Calculated properties

Q: What does PET-MAD-S 1.6 (machine-learned potential) give for Cs3NaTe (space group Pm-3m, cubic)?
A: The atomic volume is 84.3 Å³ per atom.

Q: What does r2SCAN+D3(BJ) give for Ti3PtSe8 (space group P-3m1, trigonal) (with the lattice vectors of Hf3PtSe8) (remark: doubtful: the gap is so narrow that the bands may be crossed or inverted)?
A: The computed Eg (direct) is 0.208 eV.

Task: estimate the LDA result for Y5Ag (space group P4/mmm, tetragonal).
Answer: formation energy per atom -0.10 eV/atom

Task: estimate the PET-OMat-S (machine-learned potential) result for La2Cu2In (space group Immm) (remark: without LO-TO splitting).
Answer: top zone-centre optical mode 154 cm-1

Task: estimate the GAM result for Cs2Sn2O3 (space group R-3m, rhombohedral).
Answer: bulk elastic modulus 20 GPa

Task: estimate the HISS result for Cd6Zn2SSe7 (space group P3m1, trigonal) ((0001) plane strained biaxially by +3%).
Answer: computed band gap 2.08 eV

Q: What does r²SCAN give for SC16 GaAs (+1% strain applied along the [001] axis)?
A: The min. optical phonon freq. at Γ (imag. as negative) is 71.25 cm-1.

Q: What does r2SCAN+rVV10 give for Ga3Al3TeSe2S3 (space group P31m, trigonal) ((0001) plane strained biaxially by +1%)?
A: The computed band gap is 1.58 eV.

Q: What does r²SCAN give for NbCr2C2 (space group R-3m, rhombohedral)?
A: The min. optical phonon freq. at Γ (imag. as negative) is 134.8 cm-1.

Task: estimate the HSEsol result for CaPdAu6 (space group I4/mmm, tetragonal).
Answer: computed band gap 0.00 eV

Task: estimate the HSE result for Heusler MnCo2Si (space group Fm-3m) (+1.5% biaxial strain in the (110) plane).
Answer: magnetic moment per atom 1.27 Bohr magnetons per atom
When unstrained MnCo2Si (L2_1 Heusler, Fm-3m) is measured, the saturation moment per atom is 1.242 μB (5 K, SQUID magnetometry).

Q: What does GGA-PBEsol give for In2Ga2PAs3 (space group R3m, rhombohedral) (P = 2 GPa) (remark: without LO-TO splitting)?
A: The top zone-centre optical mode is 329 cm-1.

Task: estimate the GGA-PBEsol result for CaPtAl3 (space group I4mm) (remark: without LO-TO splitting).
Answer: top zone-centre optical mode 350 cm-1

Task: estimate the LDA result for LaHgPO (space group P4/nmm, tetragonal).
Answer: atomic volume 18.8 Å³ per atom

Task: estimate the HSE result for Al2BAs3 (space group I-4m2).
Answer: computed Eg (direct) 1.636 eV

Q: What does SOGGA give for CaCoCu2 (space group R3m, rhombohedral)?
A: The magnetic moment per atom is 0.23 Bohr magnetons per atom.

Task: estimate the HSE result for Y3ZrTi2N6 (space group C2/m, monoclinic).
Answer: computed band gap 0.00 eV

Q: What does r²SCAN give for TaRhNi (space group P63/mmc, hexagonal) (remark: without LO-TO splitting)?
A: The top zone-centre optical mode is 273 cm-1.

Q: What does r²SCAN give for AlGa2PAs2 (space group I-4m2, tetragonal) (+2% strain applied along the [100] axis)?
A: The c is 16.65 angstrom, the mass per unit volume is 4.333 g/cm³, the mean distance to the closest neighbouring atom is 2.419 angstrom, the shortest bond length from P to its first coordination sphere is 2.387 angstrom, the longest P–X distance (X = first-shell neighbor) is 2.406 angstrom and the mean transverse strain ε_trans is -0.454 %.

Task: estimate the r²SCAN result for SrBiF5 (space group C2/c, monoclinic).
Answer: formation energy per atom -3.30 eV/atom

Q: What does GGA-PBEsol give for KAlO2 (space group P41212, tetragonal) (remark: without LO-TO splitting)?
A: The top zone-centre optical mode is 890 cm-1.

Q: What does HSE12s give for MoRu3Al2 (space group P4/mmm, tetragonal) (remark: without LO-TO splitting)?
A: The top zone-centre optical mode is 400 cm-1.

Task: estimate the GGA-PBEsol result for LaPdZn2Al (space group Imm2, orthorhombic).
Answer: min. optical phonon freq. at Γ (imag. as negative) 77.55 cm-1

Task: estimate the LDA result for Ta3Se (space group Pm-3n) (remark: without LO-TO splitting).
Answer: top zone-centre optical mode 253 cm-1

Task: estimate the PBEsol+SOC result for LaCeIr2Ga6 (space group Amm2, orthorhombic).
Answer: density of states within about 0.2 eV of the Fermi energy 1.248 states/eV per atom

Q: What does r²SCAN give for L12 Cu3Al?
A: The mass per unit volume is 7.467 g/cm³, the mean distance to the closest neighbouring atom is 2.577 angstrom, the cell length a is 3.644 angstrom and the shortest Cu nearest-neighbor distance is 2.577 angstrom.

Q: What does GGA-PBEsol give for Bi2SO6 (space group Ccce, orthorhombic)?
A: The atomic volume is 13.2 Å³ per atom.

Q: What does vdW-DF3-opt2 give for Sc3Br2ClI6 (space group Cm, monoclinic)?
A: The formation energy per atom is -1.57 eV/atom.

Q: What does r²SCAN give for Ir4Ga3Ge (space group P4/mmm)?
A: The density of states within about 0.2 eV of the Fermi energy is 0.274 states/eV per atom.

Q: What does HSE12+SOC give for RbLi2VO4 (space group I-42m, tetragonal) (with the lattice vectors of KLi2VO4)?
A: The computed Eg (direct) is 6.020 eV.

Q: What does SCAN give for SrTiNiAs2 (space group I-4m2) (remark: doubtful: it includes the strain energy of another functional's geometry)?
A: The formation energy per atom is -0.98 eV/atom.

Task: estimate the GGA-PBEsol result for TlInCl3 (space group R3, rhombohedral).
Answer: min. optical phonon freq. at Γ (imag. as negative) 32.22 cm-1, average electronic part of the relative permittivity 4.288 and long-wavelength index of refraction (isotropic average) 2.071